Calculated properties

Calculations on tetragonal Co1 K1 O2 in P4/nmm with HSE06 yield a net magnetization of 0.00 Bohr magnetons per atom.
Calculations on monoclinic O5 P2 in P2_1/m with r²SCAN+rVV10 yield an atomic volume of 11.8 Å^3/atom. Measurements on O5 P2 (Pnma) find a volume of 11.50 Å³/atom (233 K, diffraction).
Calculations on triclinic Fe2 Ga1 Ge3 La2 in P1 with r2SCAN yield a B_0 of 84 GPa.
With r2SCAN, we obtain for cubic Gd3 O12 Sc5 in Ia-3d (remark: the magnetic order is undecided) a maximum atomic magnetic moment μ_max of 6.90 μ_B, a magnetisation μ_0M of 0.00 T and a magnetic energy difference ΔE = E_other − E_FM (lowest-energy other order) of 0.0 meV per magnetic atom.
With HSE06, we obtain for orthorhombic BeSiN2 an atomic volume of 8.3 Å^3/atom. In experiments on it, the volume is 8.36 Å³/atom (diffraction).
With r2SCAN, we obtain for the triclinic Hg1 K2 O6 Te2 (11-1) surface in P-1 an E_surf of 0.21 J/m^2.
With r2SCAN, we obtain for tetragonal B2 Fe1 W2 in P4/mbm a B_0 of 318 GPa.
Calculations on orthorhombic La1 Nb1 O3 in Pbca with r2SCAN yield a theoretical band gap of 1.60 eV.
With r²SCAN+rVV10, we obtain for orthorhombic Co1 Ni2 P1 Zr1 in Cmce (remark: the magnetic order is undecided) a maximum atomic magnetic moment μ_max of 0.51 μ_B, a magnetisation μ_0M of 0.08 T, a magnitude of the spin polarization at the Fermi level of 27 % and a magnetic energy difference ΔE = E_other − E_FM (lowest-energy other order) of 2 meV per magnetic atom.
With r2SCAN, we obtain for monoclinic Lu2 O5 Ti1 in C2/m (NM calculation) a density of 7.97 g cm⁻³ and a cohesive energy (E_coh) of 7.14 eV atom⁻¹.
With r2SCAN, we obtain for tetragonal Cu1 Fe4 Ga1 Pt2 in I4/mmm a B_0 of 187 GPa.
With r2SCAN, we obtain for orthorhombic Ni1 Si2 V1 in Pbam a formation energy from the elements of -0.48 eV atom⁻¹.